formula  symmetry  system  theory  remark  calculated band gap [eV]  measured
Cr1 N4 Nb3  C2/m  -  optB86b-vdW  not the ground state  0.00  -
F6 In1 K1 Rb2  Fm-3m  +3.6% equibiaxial strain in (001)  HSE06@PBE  -  7.34  -
half-Heusler TiPtGe  F-43m  -  GW (G₀W₀@PBE)  -  1.28  -
BaGa2As2  P21/c  at 1.5 GPa  HSE03  -  1.59  -
Al1 Cd1 S4 Sb1  I-4  at 6 GPa  WC  -  0.00  -
Ge1 Hf1 O8 Ti2  Pmm2  using the HfZrTi2O8 cell parameters  r2SCAN meta-GGA  -  1.72  -
face-centered cubic iridium  -  +1.5% (111) biaxial strain, out-of-plane dimension fixed  LAK  -  0.00  unstrained Ir (Fm-3m): band gap = 0 eV (a metal, no gap)
Co3 Ni3 Pt2  Pm  under uniaxial strain of +4.5% in the [010] direction, other dimensions fixed  revPBE  -  0.00  -
Mo2 S3 Se1  -  2D form  DFT (PBE)  -  1.61  -
O6 Pb1 Sn1 Sr2  Fm-3m  -  r2SCAN meta-GGA  doubtful  0.46  -
titania  P3_221  -  HSE06 hybrid DFT  -  4.96  TiO2 (phase not stated): band gap = 3.2 eV (bulk)
alpha-LiAlO2  R-3m  -  HSE06@PBE  -  8.70  -
luzonite-type InGa3P4  P-43m  -  DFT (PBEsol)  -  1.17  -
Pt2 Se6 Zr1  P-3m1  uniaxial [1-100] strain of +1%  PBE+D3(BJ)  -  0.00  -
Nb1 O6 Pb2 Sb1  Pmm2  -  DFT (PBE)  -  0.69  -
S1 Se1 W1  P-3m1  under uniaxial strain of +1.5% in the [11-20] direction, other dimensions fixed  RPBE  -  0.76  S1 Se1 W1 (P3m1): optical gap = 1.89 eV (film, 1 layer, 4 K, reflectance contrast and photoluminescence)